Computed values

compound  space group  system  theory  result  measured
Zr15TaO32  I222  -  r²SCAN  mass per unit volume 6.33 g cm⁻³; energy above the lowest-energy combination of other phases 44 meV per atom; cohesive energy of the solid 7.48 eV per atom  -
rhombohedral CaSeTeZn  #160  -  r2SCAN+rVV10  magnetization M 0.00 μ_B/atom  -
monoclinic ordered Sc$_{0.25}$Al$_{0.75}$N  #8  Ni on the Al site  the study of a defect (r2SCAN, against HSE06's band edges)  defect formation energy (DFE) with E$_{F}$ at the center of the band gap, under defect-favoring growth conditions 2.49 eV  -
monoclinic Co$_{3}$GePb$_{5}$(001)  #12  -  r²SCAN  work function φ 3.94 eV  -
cubic Rb$_{3}$S$_{3}$Sb(100)  #198  -  r²SCAN  ionization energy 3.92 eV  -
rhombohedral Ge$_{2}$La$_{2}$Pd$_{5}$  #166  -  r²SCAN  atomic volume 19.1 Å3/atom  -
tetragonal HgLi$_{2}$O$_{4}$Si  #121  -  r²SCAN  mass per unit volume 5.75 g cm⁻³; energy above the lowest-energy combination of other phases 22 meV per atom; cohesive energy of the solid 4.59 eV per atom  -
chromatite (CaCrO$_{4}$)  -  -  r²SCAN  atomic volume 13.6 Å3/atom  volume = 13.89 Å³/atom (diffraction)
orthorhombic NaAl(CO$_{3}$)(OH)$_{2}$  #74  -  r²SCAN  E$_{form}$ -1.97 eV per atom  formation enthalpy = -1963 kJ/mol (powder, 298 K, HCl solution calorimetry)
FeCrTeO6  P42nm  (110) surface  r2SCAN+rVV10  electron affinity (semilocal DFT) 5.88 eV; VBM depth below vacuum (semi-local functional) 6.82 eV  -
hexagonal GaO$_{3}$Sc(10$\bar{1}$0)  #185  -  r²SCAN  E$_{surf}$ 1.36 J m-2  -
orthorhombic FeNZr$_{3}$(130)  #63  -  r²SCAN  E$_{surf}$ 1.77 J m-2  -
orthorhombic MgPd$_{2}$Si  #62  -  r²SCAN  mass per unit volume 7.05 g cm⁻³; energy above the lowest-energy combination of other phases 15 meV per atom; cohesive energy of the solid 4.32 eV per atom; electronic density of states at the Fermi level N(E$_{F}$) 0.37 per eV per atom  -
orthorhombic Ga$_{6}$O$_{14}$Ra$_{5}$  #36  -  HSE  computed E$_{g}$ (direct) 4.15 eV; bandgap calculated with spin–orbit coupling (SOC) 3.94 eV; mass per unit volume 6.90 g cm⁻³; energy above the lowest-energy combination of other phases 66 meV per atom  -
Ca8Y7Bi8GaSe32  Cm  -  r²SCAN  magnetization M 0.00 μ_B/atom  -
monoclinic F$_{5}$Li$_{2}$Sb  #8  -  r²SCAN  mass per unit volume 3.48 g cm⁻³; energy above the lowest-energy combination of other phases 24 meV per atom; cohesive energy of the solid 4.07 eV per atom  -
tetragonal BiCu$_{2}$O$_{4}$  #88  -  r2SCAN+rVV10  G 49 GPa; elastic modulus 133 GPa  -
rhombohedral Ga$_{5}$S$_{21}$Y$_{9}$  #146  -  HSE  computed electronic band gap 2.63 eV  -
orthorhombic BiCuPtS$_{2}$(010)  #36  -  r²SCAN  E$_{surf}$ 0.44 J m-2  -
cubic Au$_{16}$RuY$_{15}$(110)  #225  -  r²SCAN  E$_{surf}$ 1.00 J m-2  -
Ag2GaAlS4  I-4  -  r²SCAN  computed E$_{g}$ (direct) 2.04 eV  -
triclinic KZn(HPO4)(H2PO4)·H2O  P-1, #2  -  HSE  computed E$_{g}$ (direct) 6.58 eV  -
monoclinic Ca$_{2}$O$_{5}$Sc$_{2}$  #12  -  r2SCAN (on a learned potential's structures, which DFT didn't relax again where its forces were small, with any size correction from that potential's own relaxations)  activation barrier for oxygen vacancy migration in three dimensions 2.43 eV  -
tetragonal CuSb$_{3}$Ti$_{2}$(110)  #115  -  the study of adsorption in BEEF-vdW (on RPBE's structures)  BEEF-vdW ensemble spread of the H* binding energy 0.09 eV  -